Calculated properties

Within DFT-PBE, ordered MgHf0.5Zr0.5Si (P-3m1) is found to have a cell parameter a of 4.483 Å, a c-axis length of 6.215 Å, a D_calc of 5.750 g/cm³ and a ⟨dNN⟩ of 2.727 Å. TiNbS4 (Cmmm) was studied in DFT-PBEsol, where its average volume per atom equals 19.4 Å³/atom. ordered InP0.5As0.5 (P-4m2) ((001) biaxial strain, ε = +3%) was studied in DFT-PBE, where its relative change in the (001) interplanar spacing equals -3.280 %. wurtzite gallium nitride (P63mc) (using the AlN cell parameters) was studied in MACE-MPA-0 (machine-learned potential), where its elastic stiffness coefficient c44 equals 78.87 GPa, its Hill-averaged Poisson ratio equals 0.318, its longitudinal wave speed cL in a polycrystal equals 7.339 km/s, its speed of sound (shear waves, polycrystal) equals 3.790 km/s and its Debye temperature ΘD from the average sound velocity equals 573.7 K. When unstrained GaN (P63mc) is measured, the C44 is 105 GPa (298 K), the Poisson's ratio is 0.183 (298 K) and the transverse speed of sound is 4.44 km/s (from the single-crystal elastic constants). When unstrained GaN (wurtzite, P63mc) is measured, the longitudinal speed of sound is 8 km/s and the Debye temperature is 600 K. Within DFT-r2SCAN, HfSnSi2O8 (I-4m2) is found to have an average volume per atom of 10.7 Å³/atom. lithium bismuthide (P63/mmc) was studied in DFT-PBE, where its harmonic average of the effective mass of holes over crystal directions equals 0.230 m₀. Hf2CN (Pm) was studied in optB88-vdW, where its DOS within ~0.4 eV of EF equals 0.223 states/eV per atom. Within GW (G0W0@PBE), AlH3 (R-3c) (-1.5% biaxial strain in the (10-10) plane) is found to have a computed minimum direct energy gap of 4.953 eV. Measurements on unstrained AlH3 (R-3c) find an optical gap of 3.72 eV (powder, UV-vis diffuse reflectance absorption edge). Pt2ZnCoO4 (P2/m) was studied in r2SCAN+SOC, where its DOS within ~0.2 eV of EF equals 0.501 states/eV per atom. gupeiite (triiron silicide) was studied in RPBE, where its DOS within ~0.2 eV of EF equals 0.756 states/eV per atom, its average vF equals 2.868 10⁵ m/s, its spin polarization P close to the Fermi level equals -17.15 % and its largest local spin magnetic moment μ_spin equals 2.568 Bohr magnetons. In experiments on Fe3Si (Fm-3m), the ordered moment is 1.35 μB (DO3 ordered, for Fe, polarized neutron diffraction). InB3N4 (Pmm2) was studied in rev-vdW-DF2, where its D_calc equals 3.951 g/cm³, its ⟨dNN⟩ equals 1.498 Å, its cell parameter a equals 2.658 Å, its cell length b equals 5.852 Å, its c-axis length equals 5.492 Å and its ⟨dNN⟩ (In site, 3-fold coordination) equals 1.977 Å. Ru3HgC (Pm-3m) was studied in DFT-PBE, where its cell parameter a equals 4.101 Å, its D_calc equals 12.41 g/cm³, its ⟨dNN⟩ equals 2.221 Å, its shortest C–neighbor distance in the first coordination shell equals 2.051 Å and its largest C–ligand distance in the first coordination shell equals 2.051 Å. Within revPBE, Na3SbO4 (I-43m) is found to have a CBM effective mass of 0.41 m₀. Within DFT-r2SCAN, InScO3 (R-3c) is found to have a harmonic average of the effective mass of holes over crystal directions of 0.829 m₀. Ti3Al (P63/mmc) (-1.5% biaxial strain in the (0001) plane) was studied in DFT-r2SCAN, where its E_strain equals 6.592 meV atom⁻¹ and its mean in-plane stress σ∥ (positive = tensile) equals -3.922 GPa. Within LDA+SOC, Ge2N2O (Cmc21) (-1.5% [001] uniaxial strain, lateral dimensions fixed) is found to have a harmonic average of the effective mass of holes over crystal directions of 1.899 m₀. Within DFT-PBE, Ba3HfTi2O9 (Amm2) (uniaxial strain ε = +1% along [001]) is found to have a computed band gap of 2.32 eV. MnFeGe2O6 (C2/c) was studied in DFT-r2SCAN, where its magnetization M equals 0.00 Bohr magnetons per atom. Pb6CdZnSe8 (P2/m) (-3% biaxial strain in the (001) plane) was studied in DFT-PBE, where its average volume per atom equals 27.0 Å³/atom. Within PET-OMat-S (machine-learned potential), MgHgZnO3 (Cm) (under 8 GPa pressure) is found to have an average volume per atom of 13.2 Å³/atom. pyrite-type titanium dioxide (Pa-3) (under 3 GPa pressure) was studied in GFN1-xTB (tight binding), where its average volume per atom equals 8.4 Å³/atom. In experiments on TiO2 (P42/mnm) at ambient pressure, the volume is 10.39 Å³/atom (300 K, diffraction). Within DFT (LDA), ordered Ga0.625Al0.375As0.5Sb0.5 (Cm) is found to have a ΔHf of -0.22 eV/atom. Within DFT (LDA), wüstite (iron(II) oxide) (+4.5% [111] uniaxial strain, lateral dimensions fixed) is found to have a DOS within ~0.2 eV of EF of 0.773 states/eV per atom, an average vF of 2.686 10⁵ m/s, a spin polarization P close to the Fermi level of -82.38 % and a largest local spin magnetic moment μ_spin of 3.535 Bohr magnetons. In the lab, FeO (Fm-3m) shows an ordered moment of 4.03 μB (for Fe, for the composition Fe₀.₉₉O, at 8 K, by neutron diffraction, on a powder). Pd5CoGe3 (Amm2) was studied in r2SCAN+rVV10 (remark: doubtful: it includes the strain energy of another functional's geometry), where its ΔHf equals -0.42 eV/atom.